Simulation summary

DFT (LDA) predicts that Au4Sn2BiSb (P2) has a density of states N(E) averaged over approximately EF ± 0.4 eV of 0.459 states/eV per atom.
r2SCAN+D3(BJ) gives Ti2Sn2SSe7 (P3m1) a ΔHf of -0.65 eV/atom.
DFT-PBEsol gives SrMgAl4 (No. 216) a lowest optical phonon frequency at Γ (imaginary shown as negative) of 138.9 1/cm.
DFT (r2SCAN) predicts that WCo4NiSi9 (R3m) has an atomic volume of 12.9 A^3/atom.
hybrid DFT (HSE06) predicts that barium magnesium tetrafluoride (BaMgF4) (No. 63) (under uniaxial strain of +2% in the [010] direction) has an atomic volume of 14.7 A^3/atom. In experiments on unstrained BaMgF4 (Cmc21), the volume is 14.53 Å³/atom (250 K, diffraction).
HSE12 gives tin(II) selenide (SnSe) (No. 139) (same cell size and shape as PbSe) an energy at which optical absorption first reaches 10 per micrometre of 1.568 eV, a reflectance at 589 nm of 48.17 %, a 589 nm refractive index of 5.262, an Im(ñ) at 589 nm of 1.180, a 193 nm refractive index of 0.855 and an Im(ñ) at 193 nm of 1.458. When unstrained SnSe (Pnma) is measured, the refractive index is 3.8 (at 589 nm).
DFT (r2SCAN) predicts that PdNiSi (No. 129) (same cell size and shape as PdNiGe) has an avg. NN distance rNN of 2.374 Å and an average distance from the Si site to its 9 nearest neighbors of 2.499 Å.
optB88-vdW gives Ca2LaIn9 (No. 139) a calculated band gap Eg of 0.00 eV.